Calculated properties

In experiments on PtTe (P63/mmc), the volume is 19.93 Å³/atom (diffraction). Calculations on PtTe (No. 194) with mBEEF yield a volume per atom of 20.9 Å^3/atom.
Calculations on a (110)-oriented surface of CuLaCa2 (No. 99) (10.2 Å thin film) with vdW-DF3-opt1 (remark: doubtful: it includes the strain energy of another functional's geometry) yield a surface energy γ of 0.70 J m-2.